Computed values

β-gallium(II) sulfide by PBE (remark: from a calculation that gave no moduli) -> elastic modulus C11 92.2 GPa, elastic modulus C12 21.5 GPa, elastic modulus C13 0.8 GPa, elastic modulus C33 2.1 GPa, elastic modulus C44 0.3 GPa, elastic modulus C66 35.4 GPa; vs measured: C11 = 157 GPa (β, single crystal, Brillouin scattering), C12 = 33.2 GPa (β, single crystal, Brillouin scattering), C13 = 15 GPa (295 K, ultrasound), C33 = 36 GPa, C44 = 8 GPa, C66 = 44.3 GPa (Brillouin scattering by Polian et al.)
γ-titanium aluminide (P4/mmm) by BEEF-vdW -> net magnetization 0.00 μ_B/atom